BEEF-vdW predicts that a neutral palladium-on-platinum antisite (PdPt) in triclinic MgPt$_2$Pd$_8$ (P$\bar{1}$) (33-atom host supercell) has a density of states within about 0.4 eV of the Fermi level of 1.312 states/eV per atom.
PBEsol gives RuLaBa2O6 (No. 2) (remark: not the ground state) a largest spin moment on one atom of 1.666 μB. Experimentally, RuLaBa2O6 (P-1) has an ordered moment of 1.96 μB (powder, for Ru, neutron diffraction).
PBEsol+DMFT predicts that the (010) surface of orthorhombic ScTi$_2$N$_2$ (Immm) (8.2 Å thick layer) has a calculated band gap of 0.0 eV.
r²SCAN+D3(BJ)-ATM gives the (100) surface of AgCd2AlSe4 (I-42m) (15.0 Å film) an ionization energy of 6.1 eV.
PBEsol predicts that Co2SiGe3 (Pn-3m) has an energy of formation of -0.3 eV/atom.
r2SCAN gives a neutral Hf-on-Sc antisite in Sc2HfB6 (P6/mmm) (27-atom cell) a mean outward shift of the defect site's first shell of neighbours of -0.002 Å and a largest shift of a host atom of 0.004 Å.
PBEsol predicts that a neutral missing phosphorus atom (VP) (next to 6 Hf and 3 Rh) in trigonal HfRhP (P31m) (27-atom supercell, elemental reference states) has a defect formation energy of 4.3 eV.
r²SCAN+SOC gives a neutral lead-on-sulfur antisite (PbS) in trigonal MgPb$_2$SSe$_2$ (P3m1) (24-atom host supercell) (remark: doubtful: the moment doesn't fit the electron count, so bands are partly filled on this k-mesh) a calculated gap between filled and empty levels of 0.000 eV.